InS (indium(II) sulfide), two-dimensional (2D) nanosheet by GGA-PBEsol -> calculated direct gap E_g,dir 2.005 eV
Na₂TiWO₆ in #146, -1.5% [11-20] uniaxial strain by GGA-PBEsol -> calculated direct gap E_g,dir 1.994 eV
La₅YO₉ in #8, (010) in-plane biaxial strain of -3.6% by HSE06@PBE -> calculated direct gap E_g,dir 5.718 eV
Zr₃GeO₈ in #121, (001) in-plane biaxial strain of +0.8% by HSE06@PBE -> calculated direct gap E_g,dir 6.052 eV
Na₂BiSbO₆ in #146, (0001) in-plane biaxial strain of -1% by HSE06@PBE -> calculated direct gap E_g,dir 3.125 eV
Ba₂SiN₂Cl₂ in #12 by HSE06 hybrid DFT -> calculated direct gap E_g,dir 4.188 eV
Rb₅AgSe₃ in #189 by r2SCAN0 -> calculated direct gap E_g,dir 2.625 eV
SiGe in #40 by GW (G0W0@PBEsol) -> calculated direct gap E_g,dir 0.897 eV
NbO2F in P4/mmm by PBE0@PBE -> calculated direct gap E_g,dir 4.628 eV [experimental value: NbO2F (alloy, Pm-3m): band gap 3.1 eV (diffuse reflectance)]
WAs2O7 in P21/c, +1.6% biaxial strain in the (010) plane by DFT-LDA -> calculated direct gap E_g,dir 2.691 eV
alpha-cristobalite-like CO2 in P41212 by GW (G0W0@PBE) -> calculated direct gap E_g,dir 9.946 eV
ZrOS (zirconium oxide sulfide) in #115 by DFT-LDA -> calculated direct gap E_g,dir 1.449 eV
CdSnO₂ in #99, external pressure of 0.5 GPa by GGA-PBEsol -> calculated direct gap E_g,dir 1.025 eV
GaScN₂ in #156 by GW (G0W0@PBE) -> calculated direct gap E_g,dir 3.024 eV
moschelite (mercury(I) iodide) in #139 by GW (G0W0@PBE) -> calculated direct gap E_g,dir 2.704 eV
Sb2SeTe2, sheet, +0.5% biaxial strain in its plane by GGA-PBEsol -> calculated direct gap E_g,dir 0.863 eV